Calculated properties

Crystal & Space group & Method & E$_{f}$ [eV per atom] & experimental value \\
\hline
SrSi2-type BaSi$_{2}$ & - & vdW-DF3-opt2 & -0.4 & BaSi2 (Pnma): formation enthalpy = -140 kJ/mol (powder, Knudsen effusion vapour pressures) \\
Ca2CoO2Cl2 & I4/mmm & r2SCAN+rVV10 & -2.5 & - \\